Experiment gives TbMnO3 (Pnma) a = 5.302, b = 5.856, c = 7.4 Å (orthorhombic distorted perovskite, 300 K, Pbnm setting, powder neutron diffraction, on the paper's own axes).
Task: estimate the optB86b-vdW result for perovskite terbium manganite.
Answer: lattice constant a 5.856 Å, lattice constant b 7.350 Å and lattice constant c 5.242 Å